Calculated properties

Ca1 Ga4 O7 (C2/c, no. 15), (001) biaxial strain, ε = +1% / HSE06@PBE / theoretical VBM–CBM gap 4.10 eV
Se5 Ta1 V1 (I4mm, no. 107), P = 8 GPa / WC / theoretical VBM–CBM gap 0.00 eV
K2 O6 Ta1 V1 (P4/mmm, no. 123) / SCAN / theoretical VBM–CBM gap 0.25 eV
cubic lanthanum aluminum oxide, (001) biaxial strain, ε = +0.8% / PW91 / theoretical VBM–CBM gap 3.42 eV [expt.: unstrained LaAlO3 (R-3c): band gap = 5.6 eV (single crystal, optical measurement)]
ordered Cd0.4Zn0.6Se0.8Te0.2 (Imm2, no. 44), (001) biaxial strain, ε = +3% / HSEsol / theoretical VBM–CBM gap 1.32 eV
In2 O6 W1 (P42/mnm, no. 136) / HSE06+D3(BJ)-ATM / theoretical VBM–CBM gap 2.94 eV
Ag9 Cu1 In2 Sn4 (Cm, no. 8), uniaxially strained by +3% along [100], zero transverse strain / PBEsol / theoretical VBM–CBM gap 0.00 eV
Mo2 Re1 S8 Ta1 (Pmm2, no. 25) / rev-vdW-DF2 / theoretical VBM–CBM gap 0.61 eV
S2 Se4 Zr3 (P-3m1, no. 164) / r²SCAN+D3(BJ)+SOC / theoretical VBM–CBM gap 0.30 eV
ordered In0.25Ga0.25Al0.5N (P3m1, no. 156) / HSE06 / theoretical VBM–CBM gap 2.31 eV
Tl3B2Ta2NbO12 (Amm2) / PBE0 / theoretical VBM–CBM gap 3.75 eV
Bi2As2SeTe5, sheet, on the lattice of Bi2Sb2SeTe5 / HSE06 / theoretical VBM–CBM gap 0.86 eV
ordered Hf0.5Zr0.5NbS4 (P2/m, no. 10) / PBE / theoretical VBM–CBM gap 0.00 eV
ordered In0.8Ga0.2Bi (R3m, no. 160), (0001) biaxial strain, ε = +2.25% / PBE+D3(BJ) / theoretical VBM–CBM gap 0.00 eV
Al1 Ga2 O6 Sc1 (R3, no. 146), (0001) biaxial strain, ε = -3% / GW (G0W0 from PBE) / theoretical VBM–CBM gap 6.66 eV
Nb1 O3 Sr1 (P4/mbm, no. 127) / r2SCAN / theoretical VBM–CBM gap 0.00 eV
Cu1 Mg1 O2 (P4mm, no. 99) / LAK / theoretical VBM–CBM gap 0.00 eV
Cu2AlGaSe4 (P-3m1) / PBEsol0 / theoretical VBM–CBM gap 1.73 eV [expt.: CuAl0.5Ga0.5Se2 (alloy): band gap = 2.21 eV (single crystal, 10 K, from A exciton series, wavelength-modulated reflectivity)]
TaNbP2 (Imm2), +2.25% uniaxial strain along [010], other dimensions held / HSEsol (remark: doubtful: the step to a band edge, which was taken from another method's bands, may not hold here) / theoretical VBM–CBM gap 0.00 eV
Hf1 O4 V1 (I-4m2, no. 119), (101)-layered antiferromagnetic order / PBEsol / theoretical VBM–CBM gap 0.00 eV
Hf1 Nb1 Si8 Ti2 (Amm2, no. 38), (001) biaxial strain, ε = +1.5% / r²SCAN+rVV10 / theoretical VBM–CBM gap 0.00 eV
B2 caesium hydride / HSE06 / theoretical VBM–CBM gap 3.55 eV [expt.: CsH (Fm-3m): band gap = 4.4 eV (at zero pressure)]
CuAu-ordered Ga0.5Al0.5N (P-4m2, no. 115), under uniaxial strain of -1% in the [001] direction / PBEsol / theoretical VBM–CBM gap 2.84 eV
ordered CdS0.5Se0.5 (P4/mmm, no. 123) / rSCAN (remark: doubtful: so small a gap may close between the k-points) / theoretical VBM–CBM gap 0.02 eV
sodium tetrathioarsenate (P-421c, no. 114), P = 3 GPa / HSE06@PBE / theoretical VBM–CBM gap 2.27 eV
ordered Sn0.2Si0.1Ge0.7C (C2, no. 5), sheared by +0.75% between the [100] and [001] axes / PBE / theoretical VBM–CBM gap 1.39 eV
Al1 Ga2 P2 Sb1 (Imm2, no. 44), (001) biaxial strain, ε = -1.5% / PBEsol / theoretical VBM–CBM gap 0.73 eV
ordered KHgP0.5Sb0.5 (P-6m2, no. 187) / PBEsol / theoretical VBM–CBM gap 0.00 eV
B2 Mo1 Ta1 (R-3m, no. 166) / WC / theoretical VBM–CBM gap 0.00 eV
4H-zinc(II) selenide (P63mc, no. 186), (0001) biaxial strain, ε = +3.6% / GW (G0W0 from PBE) / theoretical VBM–CBM gap 1.90 eV [expt.: unstrained ZnSe (F-43m): band gap = 2.58 eV (298 K)]
Li3 Nb2 O9 Ta1 (Cmmm, no. 65) / HSE06@PBE / theoretical VBM–CBM gap 3.71 eV
Cr3 Li1 O8 (Pnnm, no. 58), under uniaxial strain of +2% in the [001] direction / r²SCAN0 (remark: not the ground state) / theoretical VBM–CBM gap 4.01 eV